{"formula": "ZnGeO3", "sg": "C2/c", "case": "+2.4% [001] uniaxial strain", "xc": "rigid-ion Morse (force field)", "strain energy [meV atom⁻¹]": 3.500, "uniaxial stress (+ tensile, − compressive) [GPa]": 3.524}
{"formula": "Al2Ga", "sg": "P-3m1", "case": "-1.2% equibiaxial strain in (0001)", "xc": "DFT (PBEsol)", "a-axis length [angstrom]": 2.830}
{"formula": "SnTiPb2O6", "sg": "P4/mmm", "xc": "hybrid DFT (HSE06)", "theoretical direct gap E_g,dir [eV]": 3.333}
{"formula": "Cs", "sg": "Im-3m", "xc": "rev-vdW-DF2", "bulk modulus B_0 [GPa]": 3, "observed": "bulk modulus = 2 GPa (300 K)"}
{"formula": "SiGe", "sg": "Pmma", "xc": "MACE-MPA-0 (machine-learned potential)", "remark": "without LO-TO splitting", "highest-frequency Γ mode without LO–TO splitting [1/cm]": 413, "observed": "Si0.5Ge0.5 (diamond-type random alloy, Fd-3m): highest zone-centre phonon = 490 cm⁻¹ (film, 300 K, Raman scattering)"}
{"formula": "SnMg4SiO8", "sg": "F-43m", "xc": "HSE06@PBE", "theoretical direct gap E_g,dir [eV]": 5.045}
{"formula": "InScN2", "sg": "R-3m", "xc": "WC", "theoretical direct gap E_g,dir [eV]": 2.261}
{"formula": "Ni3Co3Fe2", "sg": "P-4m2", "xc": "PET-OMat-S (machine-learned potential)", "G_VRH [GPa]": 87.08, "VRH-averaged elastic modulus E [GPa]": 224.1, "elastic modulus C11 [GPa]": 235.8, "elastic modulus C12 [GPa]": 135.7, "elastic modulus C13 [GPa]": 149.4, "elastic modulus C33 [GPa]": 237.7}
{"formula": "InTe", "sg": "P63/mmc", "xc": "PBEsol+D3", "V/N [Å³/atom]": 35, "observed": "InTe (Fm-3m): volume = 29.22 Å³/atom (diffraction)"}
{"formula": "SnSi2CGe2", "sg": "Imm2", "case": "+1.2% equibiaxial strain in (100)", "xc": "DFT (PBE)", "theoretical E_gap [eV]": 0.0}
{"formula": "zinc blende CuCl", "sg": "F-43m", "case": "+4.5% [110] uniaxial strain", "xc": "DFT (r2SCAN)", "strain energy [meV atom⁻¹]": 3.004, "uniaxial stress (+ tensile, − compressive) [GPa]": 1.298}
{"formula": "NbLaBa2O6", "sg": "C2/m", "case": "+1.5% equibiaxial strain in (010)", "xc": "HSE06@PBE", "theoretical direct gap E_g,dir [eV]": 5.078}
{"formula": "NbCrSe2", "sg": "P-6m2", "case": "-1% biaxial strain in the (10-10) plane", "xc": "RPBE", "remark": "not the ground state", "magnetic moment [Bohr magnetons per atom]": 1.0}
{"formula": "MoNbN2", "sg": "P63/mmc", "xc": "PET-OMAD-S (machine-learned potential)", "bulk modulus B_0 [GPa]": 318}
{"formula": "K5PS4Cl2", "sg": "Amm2", "xc": "TPSS", "direction-averaged hole mass m_h (harmonic mean) [m0]": 2.670}
{"formula": "MgTiO3", "sg": "C2/m", "xc": "rigid-ion Morse (force field)", "V/N [Å³/atom]": 11, "observed": "MgTiO3 (R-3): volume = 10.26 Å³/atom (diffraction)"}